With r2SCAN+rVV10, we obtain for Na3Sb2Br9 in C2 an E_f of -1.08 eV per atom.
Measurements on Li3N (P6/mmm) find a formation enthalpy of -165 kJ/mol (298 K, Kubaschewski thermochemical tables). Calculations on Li3N in Pm-3n with r2SCAN meta-GGA yield an E_f of -0.25 eV per atom.
Calculations on rhombohedral ordered Cs0.5Rb0.5Au in R-3m with r2SCAN+rVV10 yield an E_f of -0.18 eV per atom.
With HSE06 hybrid DFT, we obtain for orthorhombic BiNbO4 in Pnna an E_f of -2.14 eV per atom.
Measurements on Mg3P2 (Ia-3) find a formation enthalpy of -464.6 kJ/mol, or -0.9631 eV/atom (298 K, relative to white phosphorus). Calculations on trigonal Mg3P2 in P-3m1 with r2SCAN+rVV10 yield an E_f of -0.78 eV per atom.
Calculations on tetragonal RhBe3 in I4/mmm with r2SCAN meta-GGA yield an E_f of -0.45 eV per atom.
With r2SCAN+rVV10, we obtain for orthorhombic La2RhN3 in Immm an E_f of -1.16 eV per atom.
Calculations on tetragonal CsBa2H2I3 in P4mm with r2SCAN meta-GGA yield an E_f of -1.48 eV per atom.
With r2SCAN+rVV10, we obtain for CaGaAlAs2 in P63mc an E_f of -0.81 eV per atom.
With r2SCAN meta-GGA, we obtain for hexagonal Sc6IrAlSn in P-6 an E_f of -0.61 eV per atom.
With r2SCAN meta-GGA, we obtain for orthorhombic MgNb2O4 in Pmma an E_f of -2.73 eV per atom.
With r2SCAN meta-GGA, we obtain for monoclinic CaAcBC2 in P2_1/m an E_f of -0.29 eV per atom.
With r2SCAN meta-GGA, we obtain for rhombohedral KNa2Cu3Sb2 in R-3m an E_f of -0.31 eV per atom.
Calculations on trigonal Ge2TeCl2 in P-3m1 with r2SCAN+rVV10 yield an E_f of -0.48 eV per atom.
With r2SCAN meta-GGA, we obtain for CsLi2Cl3 in Imm2 an E_f of -2.14 eV per atom.
With r2SCAN meta-GGA, we obtain for hexagonal LaIr3Zn2 in P6/mmm an E_f of -0.52 eV per atom.
With r2SCAN meta-GGA, we obtain for tetragonal Li2Al3Si in P-4m2 an E_f of -0.08 eV per atom.
Experimentally, WO3 (P21/c) has a formation enthalpy of -201.45 kcal/mol (298 K, yellow form). With r2SCAN+D4, we obtain for WO3 in P6mm an E_f of -2.31 eV per atom.
Calculations on rhombohedral Li2CoRhO4 in R-3m with r2SCAN+rVV10 yield an E_f of -1.59 eV per atom.
With r2SCAN+rVV10, we obtain for tetragonal RbNa2BP2 in I4/mmm an E_f of -0.49 eV per atom.
With r2SCAN meta-GGA, we obtain for tetragonal AuAlGeSe4 in I-4 an E_f of -0.47 eV per atom.
With r2SCAN meta-GGA, we obtain for orthorhombic Tl2Ag2SiS4 in Ibam an E_f of -0.53 eV per atom.
Calculations on tetragonal SrTl3 in I4/mmm with r2SCAN meta-GGA yield an E_f of -0.29 eV per atom.
Calculations on Li3MgB5 in P-3m1 with r2SCAN meta-GGA yield an E_f of -0.19 eV per atom.
When ZnO (hexagonal, P63mc) is measured, the formation enthalpy is -348 kJ/mol (293 K). Calculations on SOD-ZnO with r2SCAN meta-GGA yield an E_f of -1.53 eV per atom.
Calculations on rhombohedral CaZr(BO3)2 in R-3c with r2SCAN+rVV10 yield an E_f of -3.19 eV per atom.
With r2SCAN meta-GGA, we obtain for tetragonal CaBiO2Br in I4mm an E_f of -2.11 eV per atom.
Calculations on ScMnCo3Si in P3m1 with r2SCAN meta-GGA yield an E_f of -0.37 eV per atom.
When BaF2 (Fm-3m) is measured, the formation enthalpy is -287 kcal/mol (fluorite type, 298 K). Calculations on frankdicksonite (BaF2) with optB86b-vdW yield an E_f of -4.05 eV per atom.
As measured, SbSeI (Pnma) has a formation enthalpy of -22.3 kcal/mol (vapour pressure measurement). With r2SCAN+rVV10, we obtain for trigonal SbSeI in P3m1 an E_f of -0.32 eV per atom.
With r2SCAN meta-GGA, we obtain for rhombohedral NaBiF6 in R-3 an E_f of -2.34 eV per atom.
With r2SCAN meta-GGA, we obtain for trigonal ordered CuSe0.5S0.5 in P3m1 an E_f of -0.21 eV per atom.